First-principles data

WMoSe4 [P-6m2] / DFT-LDA / calculated bandgap: 0.75 eV; vs measured: Mo0.5W0.5Se2 (monolayer, P63/mmc): optical gap 1.57 eV (monolayer, 300 K, photoluminescence)
FeNi2O3 [P-3m1], -0.8% biaxial strain in the (10-10) plane / vdW-DF-C09 (remark: not the ground state) / volume per atom: 9.1 Å3/atom
Ru3Ga [Fm-3m] / vdW-DF-C09 / density of states within about 0.2 eV of the Fermi energy: 0.913 states/eV per atom / average vF: 2.264 10⁵ m/s / spin polarisation in the vicinity of the Fermi level: -13.35 % / largest local magnetic moment (spin contribution): 0.865 μB
ordered Sc0.5Al0.5N [P4/mmm], biaxial ε∥ = -0.8%, (110) plane / DFT (PBE) / strain energy per atom: 1.886 meV atom⁻¹ / avg. in-plane stress (+ = tension): -3.589 GPa
AsTe [Fm-3m], -1% biaxial strain in the (111) plane / DFT-LDA / strain energy per atom: 0.761 meV atom⁻¹ / avg. in-plane stress (+ = tension): -0.638 GPa
ordered Mg0.2Zn0.8S [R3m], -2.4% strain applied along the [11-20] axis / DFT (PBEsol) / calculated direct band gap: 2.106 eV
ordered PtGe0.5Si0.5 [P4/mmm], lattice parameters set to Ru2GeSi values / DFT-LDA (remark: doubtful) / average vF: 9.527 10⁵ m/s
AgGaBr4, 2D slab / DFT (PBEsol) / CBM depth below vacuum: 4.79 eV